## Ca2ScGaTe5 (Cmc21), (100) surface, ending in Ca2ScGaTe5 over Ca2ScGaTe5
r2SCAN+rVV10 results
surface energy per unit area: 0.73 J m⁻²

## Ca<sub>2</sub>GeSiN<sub>4</sub> (I-4), calcium vacancy (V<sub>Ca</sub>), Wyckoff position 2c at (0, 0.5, 0.25)
r2SCAN with HSE06 band edges results
N<sub>unpaired</sub> (q = -1): 1
N<sub>unpaired</sub> (q = -2): 0.00

## moly disulfide, He<sub>i</sub> migration, bulk 2H, net charge 0
RPA+ on r2SCAN's orbitals results
remark: this method missed its lab check
ΔE<sub>m</sub> for migration in the (0 0 1) plane: 0.92 eV

## Ca-Sn compound CaSn (Cmcm), (001) surface plane, CaSn-terminated, with CaSn beneath
DFT (r2SCAN) results
average surface stress (f<sub>xx</sub> + f<sub>yy</sub>)/2 (positive in tension): 1.8 N/m

## Sb2Se3 (R-3c), (01-12) surface, ending in Se over Sb, from the bulk band edges
r2SCAN+rVV10 results
VBM depth below vacuum: 4.48 eV
lab value: Sb2Se3 (orthorhombic, Pbnm setting, Pnma): ionisation energy 5.13 eV ((100) face, XPS valence band edge and secondary electron cut-off)

## Ni3Sn-type Ti<sub>3</sub>In, (10-10) surface plane, TiIn-terminated, with 2 Ti beneath
DFT (r2SCAN) results
work function φ: 4.22 eV

## beta-Y2Si2O7 (C2/m), neutral O vacancy, site 2c at 0 0 0.5, O-rich
DFT (r2SCAN) results
ΔE<sub>f</sub> without atomic relaxation: 6.72 eV
total magnetic moment change ΔM: 0.0 μ_B

## MnFeB2 (P21/m), (100) surface, ending in MnB over FeB
DFT (r2SCAN) results
work function φ: 4.52 eV

## AgAl<sub>0.875</sub>Ga<sub>0.125</sub>Se<sub>2</sub> (I-42d), random substitutional alloy
DFT (r2SCAN) results
cell volume per atom: 24.6 Å^3/atom

## calcium silver antimonide CaAgSb (Pnma), lanthanum-on-calcium substitution (La<sub>Ca</sub>)
DD-RSH-CAM results
remark: further charges may be stable
(1+/0) charge transition level above the VBM: 0.40 eV
(1+/0) charge transition level below the CBM: 0.02 eV

## silver scandium sulfide AgScS<sub>2</sub> (P-3m1), (10-11) surface plane, terminated by half a plane of Ag, with S beneath
DFT (r2SCAN) results
surface energy per unit area: 0.49 J m⁻²

## Dy<sub>3</sub>AgGeS<sub>7</sub> (P6<sub>3</sub>), zirconium-on-dysprosium substitution (Zr<sub>Dy</sub>)
hybrid DFT (HSE06) results
remark: 4f levels left out
(1+/0) charge transition level above the VBM: 2.02 eV
(1+/0) charge transition level below the CBM: 0.91 eV

## barium titanium sulfide Ba<sub>3</sub>TiS<sub>5</sub> (I4/mcm), chromium-on-titanium substitution (Cr<sub>Ti</sub>)
r2SCAN+rVV10 with HSE06 band edges results
emission FWHM at 300 K for hole capture in charge state -1: 0.41 eV

## gittinsite (CaZrSi<sub>2</sub>O<sub>7</sub>), aluminum-on-silicon substitution (Al<sub>Si</sub>), Δμ at the growth limit of lowest defect ΔH<sub>f</sub>
r2SCAN with HSE06 band edges results
charge-state +1 formation energy (E<sub>F</sub> at the VB maximum): 2.69 eV
charge-state 0 formation energy (E<sub>F</sub> at the VB maximum): 2.35 eV
charge-state -1 formation energy (E<sub>F</sub> at the VB maximum): 3.59 eV

## LiNbO3-type magnesium metastannate, hydrogen interstitial (H<sub>i</sub>)
r2SCAN with HSE06 band edges results
(1+/0) charge transition level above the VBM: 4.10 eV
(1+/0) charge transition level below the CBM: 0.04 eV

## Sr3B2S6 (C2/c), N on S's site, site 8f at 0.07 0.2 0.93, in the growth that favours it most
r2SCAN with HSE06 band edges results
midgap formation energy: 3.27 eV